Simulation summary

compound; space group; case; experimental value; functional; remark; result
BeZnSe2; R3m; +1% uniaxial strain along [0001]; -; HSE06+BSE; -; RI at 589 nm (incl. excitons) 2.735
HgGa4As4Se; R3m; -; -; PET-MAD-S 1.6 (machine-learned potential); -; formation enthalpy -0.41 eV per atom
Ba2Ga3Si; P-6m2; -; -; r2SCAN+SOC; -; formation enthalpy -0.56 eV per atom
InSbSTe2; C2/m; -; -; rVV10; -; highest Γ-point phonon frequency of the simulation cell 212.9 cm-1
Pb3CdS4; C2/m; -; -; AM05; doubtful: it includes the strain energy of another functional's geometry; formation enthalpy -0.47 eV per atom
HfCu4Pt; F-43m; -; -; SevenNet-l3i5 (machine-learned potential); -; bulk modulus B 156 GPa
FrAgS; Cmcm; -; -; r2SCAN; -; "mean electronic dielectric constant ε∞ 4.000; direction-averaged n(0) 2.000"
BaCu2GeS4; P3_121; -; band gap 2.47 eV (powder); HSE06; -; calculated direct band gap 2.415 eV
TaCoPtZn; I-4m2; -; -; PBEsol; -; V/N 13.8 A^3/atom
tetragonal lanthanum vanadate; -; -; LaVO4 (P21/c): optical gap 3.4 eV (roughly, from a Tauc plot that assumes an indirect gap, at room temperature, by diffuse reflectance, on a polycrystal); DD-RSH-CAM; -; calculated energy gap 6.39 eV
BeHg2ZnTe4; R3m; biaxial ε∥ = -1.2%, (10-10) plane; -; PBEsol; -; V/N 29.2 A^3/atom
Zr2BC; Amm2; -; -; RPA@r2SCAN; -; formation enthalpy -0.54 eV per atom
ordered IrSi0.5Ge1.5; Pm; -; -; r2SCAN; -; formation enthalpy -0.28 eV per atom
WTaGe2Si2; Amm2; -; -; PBEsol; -; formation enthalpy -0.30 eV per atom
Sn7Si9; R3m; -; -; PET-OMAD-S (machine-learned potential); -; "second-order elastic constant C44 20.15 GPa; Poisson's ratio (Hill) 0.320; Vickers hardness predicted by an empirical model 3.658 GPa; vL (polycrystal) 4.580 km/s; polycrystalline transverse sound velocity 2.357 km/s; θD from elastic constants 265.9 K"
NbO; P-6m2; -; NbO (Pm-3m): volume 12.44 Å³/atom (diffraction); PBEsol; -; V/N 10.9 A^3/atom
TaNi3; Pm-3m; -; -; RPA@r2SCAN; -; formation enthalpy -0.17 eV per atom
BaNi; P6_3/mmc; -; -; PBEsol; without LO-TO splitting; ω_max(Γ) 270 cm-1
LaYPtPd; Amm2; -; -; PET-MAD-S 1.6 (machine-learned potential); -; formation enthalpy -1.11 eV per atom
VNbMoP3; R3; +0.8% biaxial strain in the (0001) plane; -; SOGGA; -; "electronic density of states near the Fermi level (within about 0.2 eV) 0.477 states/eV per atom; E(ε) − E(0) 1.324 meV/atom; average in-plane stress (σxx + σyy)/2 (tensile > 0) 2.161 GPa"
KLi2F3; Immm; -; -; GW (G0W0@HSE06); -; calculated direct band gap 11.86 eV
VCo3Ga2; Cmmm; -; -; r2SCAN; -; V/N 11.7 A^3/atom
L12 AgCu3; Pm-3m; at the lattice parameters of PdCu3; -; r2SCAN; -; lowest ω_opt(Γ) (< 0 if imaginary) 140.6 cm-1
phosphonium bromide (PH4Br); P4/nmm; -; -; HSE06+D3; -; calculated energy gap 5.30 eV
In4AsPSb2; Cm; -; -; PBEsol; -; formation enthalpy -0.11 eV per atom
K2Li4PSb; Pmm2; -; -; HISS+SOC; -; bulk modulus B 21 GPa
PtPbSbO6; P312; -; -; r2SCAN+rVV10; -; formation enthalpy -1.16 eV per atom
Cu4Hg2SiGeS8; Pm; +1% uniaxial strain along [100], other dimensions held; -; HSE06; -; "calculated direct band gap 1.439 eV; E(ε) − E(0) 0.860 meV/atom; longitudinal stress in uniaxial tension (+) or compression (−) 1.368 GPa"
ZnMoN2; P63/mmc; -; -; HSEsol; -; calculated direct band gap 2.349 eV
SrGa4S7; C2/c; -; -; HSE06; doubtful; harmonic mean of the directional hole effective masses 1.132 m_e
Cd3Mg2SeTe4; R3m; -; -; HSE06; -; calculated energy gap 1.62 eV
NbZn2; I4/mmm; -; -; HSE03; -; lowest ω_opt(Γ) (< 0 if imaginary) 151.8 cm-1